{"formula": "TiCu6Ga", "sg": "P4/mmm", "case": "Li on the Ga site, 1/4 substitution", "xc": "rev-vdW-DF2", "remark": "doubtful: it includes the strain energy of another functional's geometry", "substitution energy [eV]": 0.28}
{"formula": "SnPb5C2Ge4", "sg": "C2", "xc": "PBEsol", "formation energy [eV/atom]": 0.74}
{"formula": "Be3Ni", "sg": "I4/mmm", "case": "(100) slab, 4.7 Å slab", "xc": "PBEsol", "work function [eV]": 4.71}
{"formula": "FeCo2Ni2", "case": "film, in (100) orientation,, film thickness ~11 Å, plane indexed on the ordered lattice", "xc": "PBEsol", "density of states within about 0.2 eV of the Fermi level [states/eV per atom]": 1.163, "spin polarisation near the Fermi level [%]": -71.67, "largest spin moment on one atom [μB]": 2.633}
{"formula": "CoNi4", "sg": "C2/m", "case": "(001) slab, 15.7 Å slab", "xc": "PET-OMat-S (machine-learned potential)", "surface energy [J/m2]": 2.43}
{"formula": "ordered ZnS0.6Se0.4", "sg": "C2", "xc": "PBEsol", "lattice constant a [Å]": 12.21, "lattice constant b [Å]": 5.466, "lattice constant c [Å]": 8.639, "density [g/cm³]": 4.729, "mean distance to the nearest neighbour [Å]": 2.343, "mean distance from Se to its 4 nearest neighbours [Å]": 2.430}
{"formula": "beta-NiAs2", "case": "Cu on the Ni site, 1/8 substitution", "xc": "PBE", "remark": "doubtful: it includes the strain energy of another functional's geometry", "substitution energy [eV]": 1.12}
{"formula": "SrAgNiAs2", "sg": "I-4m2", "xc": "PET-OMat-S (machine-learned potential)", "elastic constant C44 [GPa]": 22.87}
{"formula": "Ni", "case": "film, in (0001) orientation,, around 10 angstroms thick, outermost nickel swapped out for copper", "xc": "vdW-DF2", "net magnetic moment [μB/atom]": 0.32}
{"formula": "In3Ga2PAs4", "sg": "R3m", "xc": "PBE", "bulk modulus [GPa]": 54}
{"formula": "Ga7AlP2As6", "sg": "R3", "case": "neutral antisite Al on the Ga sublattice (site 2 of 3), 32-atom supercell, elemental reference states", "xc": "PET-MAD-S 1.6+D3(BJ) (machine-learned potential)", "formation energy [eV]": -0.29}
{"formula": "1T-NiTe2", "case": "(11-20) slab, 9.6 Å slab", "experiment": "NiTe2 (P-3m1): work function 4.5 eV (single crystal, (0001) face, 300 K, low-energy cutoff in two-photon photoemission)", "xc": "PBEsol", "work function [eV]": 4.69}